Within EAM (force field), CoNiAl (space group P3m1) (-2.25% biaxial strain in the (10-10) plane) is found to have a V/N of 11 A^3/atom. FeSe (space group P4/nmm) (on the lattice of FeTe) was studied in DFT (LDA), where its density of states N(E) averaged over approximately EF ± 0.2 eV equals 0.683 states/eV per atom and its mean Fermi speed equals 2.672 10⁵ m/s. Within DFT-PBEsol, In2AlN3 (space group P3m1) (+1% biaxial strain in the (10-10) plane) is found to have an E(ε) − E(0) of 2.189 meV atom⁻¹ and an average in-plane normal stress (+ tensile, − compressive) of 2.648 GPa. Ga8P3As2Sb3 (space group Pm) (+2.4% biaxial strain in the (100) plane) was studied in DFT (LDA), where its E(ε) − E(0) equals 12.07 meV atom⁻¹ and its average in-plane normal stress (+ tensile, − compressive) equals 3.301 GPa. Within DFT-r2SCAN, skutterudite LaOs4Sb12 (at 2 GPa) (remark: doubtful) is found to have a density of states N(E) averaged over approximately EF ± 0.4 eV of 0.311 states/eV per atom. Within PBE+U, LiInMn4O10 (space group Pm) is found to have a net magnetic moment μ of 0.8 Bohr magnetons per atom. Within SevenNet-0 (machine-learned potential), Li2PbMgP2O8 (space group P-3) is found to have a V/N of 11 A^3/atom. Within DFT-PBEsol, HfSiC2 (space group P3m1) is found to have a V/N of 13 A^3/atom. Pb2SbNbO6 (space group Amm2) (+0.8% biaxial strain in the (001) plane) was studied in DFT-PBEsol, where its length of lattice vector a equals 6.078 Å, its b-axis length equals 4.008 Å, its unit-cell parameter c equals 12.92 Å, its theoretical density equals 7.650 g cm⁻³, its average distance from each atom to its closest neighbor equals 2.063 Å and its shortest center-to-vertex distance in the Sb coordination polyhedron equals 2.017 Å. Within DFT-PBE, Mg2SSe (space group P-4m2) (+3.6% biaxial strain in the (001) plane, other dimensions held) is found to have a lowest optical-branch frequency at the BZ center (negative for an imaginary mode) of 113.3 1/cm, a mean high-frequency relative permittivity of 4.366, an orientationally averaged refractive index in the long-wavelength limit of 2.089 and an optical birefringence (extraordinary minus ordinary) of -0.005. Within DFT-r2SCAN, Zr4C3N (space group Pm-3m) (on the lattice of Ti4C3N) is found to have a B0 of 593 GPa. Within DFT (LDA), δ-TiN (at 10 GPa) is found to have a V/N of 9 A^3/atom. Experiment gives TiN (Fm-3m) at ambient pressure a volume of 9.51 Å³/atom (diffraction). Nb4AsP3 (space group Pmm2) (-2% biaxial strain in the (001) plane) was studied in DFT-r2SCAN, where its density of states N(E) averaged over approximately EF ± 0.2 eV equals 0.150 states/eV per atom, its E(ε) − E(0) equals 15.89 meV atom⁻¹ and its average in-plane normal stress (+ tensile, − compressive) equals -7.684 GPa. AlBN2 (space group P-6m2) (at 4 GPa) was studied in PBE+D3(BJ), where its length of lattice vector a equals 2.854 Å, its unit-cell parameter c equals 6.197 Å, its theoretical density equals 2.500 g cm⁻³, its average distance from each atom to its closest neighbor equals 1.648 Å, its shortest center-to-vertex distance in the Al coordination polyhedron equals 1.648 Å and its largest Al–ligand distance in the first coordination shell equals 1.648 Å. Within DFT-PBE, InBP2 (space group P-4m2) (+3% biaxial strain in the (001) plane) is found to have a length of lattice vector a of 3.702 Å, a unit-cell parameter c of 5.477 Å, a theoretical density of 4.149 g cm⁻³, an average distance from each atom to its closest neighbor of 2.221 Å, a shortest center-to-vertex distance in the In coordination polyhedron of 2.512 Å and a largest In–ligand distance in the first coordination shell of 2.512 Å. delafossite CuInO2 (-3% biaxial strain in the (0001) plane, other dimensions held) was studied in DFT-PBEsol, where its lowest optical-branch frequency at the BZ center (negative for an imaginary mode) equals 120.9 1/cm. Within DFT-r2SCAN, Sc4In3YN8 (space group Pm) (remark: doubtful) is found to have a me* of 0.46 m_0. Within DFT-PBEsol, B4N3P (space group Cm) is found to have a direction-averaged hole mass mh (harmonic mean) of 0.340 m_0, an arithmetic mean of the Voigt and Reuss shear moduli of 255.7 GPa, an aggregate Young's modulus Y (VRH) of 590.0 GPa, a ν (Hill average) of 0.154 and a Vickers hardness (empirical model) of 38.60 GPa. Ga3Al3N3As2P (space group P31m) (-2.4% biaxial strain in the (0001) plane) was studied in DFT-PBEsol, where its density of states N(E) averaged over approximately EF ± 0.4 eV equals 0.141 states/eV per atom, its E(ε) − E(0) equals 12.48 meV atom⁻¹ and its average in-plane normal stress (+ tensile, − compressive) equals -4.970 GPa. Within GW (G0W0 from PBE), half-Heusler ZrPtSn is found to have a calculated band gap of 1.2 eV. Within DFT (LDA), cubic perovskite PbTiO3 (at 8 GPa) is found to have a direction-averaged hole mass mh (harmonic mean) of 0.404 m_0. Within DFT-r2SCAN, rutile NbO2 is found to have a density of states N(E) averaged over approximately EF ± 0.2 eV of 0.471 states/eV per atom. W6Cr7 (space group R-3m) (-1.5% biaxial strain in the (0001) plane) was studied in DFT-PBE, where its ε⊥ (normal to the (0001) plane) equals 1.300 %. Within GFN1-xTB (tight binding), WTiS2Se2 (space group P-6m2) is found to have a V/N of 18 A^3/atom.